Calculated properties

[optB88-vdW] Sr2PtH4 (I4/mmm, No. 139), under biaxial strain of -2% in the (001) plane: volume = 14.4 Å³ per atom
[PET-OMat-S (machine-learned potential)] MgTiCuZn (F-43m, No. 216), 15 GPa: volume = 13.6 Å³ per atom
[GGA-PBEsol] ordered InP0.2As0.8 (I-4m2, No. 119), under biaxial strain of +1.2% in the (001) plane: volume = 27.9 Å³ per atom
[PET-OMat-S (machine-learned potential)] Sc4Mn5RuSn2 (C2/m): volume = 16.9 Å³ per atom
[r²SCAN] PdIn3 (Cmcm, No. 63): volume = 24.1 Å³ per atom
[GGA-PBEsol] Ag2InGaO4 (Pnnm, No. 58): volume = 13.2 Å³ per atom
[MS-B86bl] B2 VFe (remark: doubtful): volume = 12.1 Å³ per atom [experiment: volume 12.32 Å³/atom (diffraction)]
[MACE-MPA-0 (machine-learned potential)] MgCd3SeS3 (Amm2, No. 38): volume = 26.5 Å³ per atom
[HSE] Hf2ZrIn (P4/mmm, No. 123): volume = 22.7 Å³ per atom
[PBE0+SOC] ScSF (P4/nmm, No. 129): volume = 13.7 Å³ per atom
[r²SCAN] chalcostibite copper antimony disulfide, under biaxial strain of +2.4% in the (100) plane: volume = 21.8 Å³ per atom [experiment: unstrained CuSbS2 (Pnma): volume 20.69 Å³/atom (diffraction)]
[GGA-PBEsol] LiCd2GaTe4 (I-42m, No. 121), 6 GPa: volume = 27.9 Å³ per atom